Calculated properties

When monoclinic Tl2ZrCl4Br2 [C2/m, #12] is calculated with DFT-r2SCAN (remark: doubtful: two programs disagree under PBEsol), the unit-cell edge length c is 7.294 Å.
We ran DFT-r2SCAN on trigonal potassium sodium titanium fluoride KNaTiF6 [P312, #149] (+1% biaxial strain in the (10-10) plane) and found that its unit-cell edge length c is 5.427 Å, its ρ_calc is 2.493 g/cc, its average nearest-neighbour interatomic distance is 2.009 Å, its smallest first-neighbour distance of fluorine is 1.875 Å, its longest F bond length in the first coordination shell is 1.878 Å and its relative change in the (10-10) interplanar spacing is -0.881 %.
In the lab, unstrained MoSe2 (3R, R3m) shows a = 3.292, c = 19.392 Å. In the lab, unstrained MoSe2 (hexagonal, P63/mmc) shows a density of 6.9 g/cm³ (298 K). We ran HSE06+D3 on 3R-MoSe2 (+1% uniaxial strain along [1-100]) and found that its unit-cell edge length c is 19.57 Å, its ρ_calc is 6.945 g/cc, its average nearest-neighbour interatomic distance is 2.506 Å, its smallest first-neighbour distance of molybdenum is 2.505 Å, its longest Mo bond length in the first coordination shell is 2.514 Å and its mean ε_trans is -0.242 %.
When GaP (P63mc) is measured, a = 3.839, c = 6.34 Å (nanostructure, powder X-ray diffraction). When unstrained GaP (zinc blende, F-43m) is measured, the density is 4.138 g/cm³. We ran DFT-r2SCAN on wurtzite GaP [P63mc, #186] (+1.5% biaxial strain in the (10-10) plane) and found that its unit-cell edge length c is 6.431 Å, its ρ_calc is 4.037 g/cc, its average nearest-neighbour interatomic distance is 2.363 Å, its smallest first-neighbour distance of gallium is 2.363 Å, its longest Ga bond length in the first coordination shell is 2.397 Å and its relative change in the (10-10) interplanar spacing is -0.739 %.
In experiments on unstrained CdO (Fm-3m), the density is 8.15 g/cm³ (293 K, crystalline). We ran DFT-r2SCAN on wurtzite CdO (+1.5% biaxial strain in the (10-10) plane) and found that its unit-cell edge length c is 5.710 Å, its ρ_calc is 6.512 g/cc, its average nearest-neighbour interatomic distance is 2.194 Å, its smallest first-neighbour distance of oxygen is 2.194 Å, its longest O bond length in the first coordination shell is 2.220 Å and its relative change in the (10-10) interplanar spacing is -2.192 %.
We ran DFT-HSE06 on tetragonal CuGa2AsS2 [I-4m2, #119] (-1% uniaxial strain along [100]) and found that its unit-cell edge length c is 16.45 Å, its ρ_calc is 4.691 g/cc, its average nearest-neighbour interatomic distance is 2.344 Å, its smallest first-neighbour distance of sulfur is 2.329 Å and its mean ε_trans is 0.264 %.
Experimentally, Li3P (P63/mmc) has a = 4.273, c = 7.595 Å (Na3As type) and a density of 1.43 g/cm³ (hexagonal). When hexagonal Li3P is calculated with DFT-r2SCAN, the unit-cell edge length c is 7.546 Å and the ρ_calc is 1.482 g/cc.
When rhombohedral RbCO3 [R-3c, #167] (-1.2% biaxial strain in the (11-20) plane) is calculated with DFT-r2SCAN, the unit-cell edge length c is 20.85 Å, the ρ_calc is 2.426 g/cc, the average nearest-neighbour interatomic distance is 1.589 Å, the smallest first-neighbour distance of rubidium is 2.876 Å, the longest Rb bond length in the first coordination shell is 2.906 Å and the relative change in the (11-20) interplanar spacing is 1.171 %.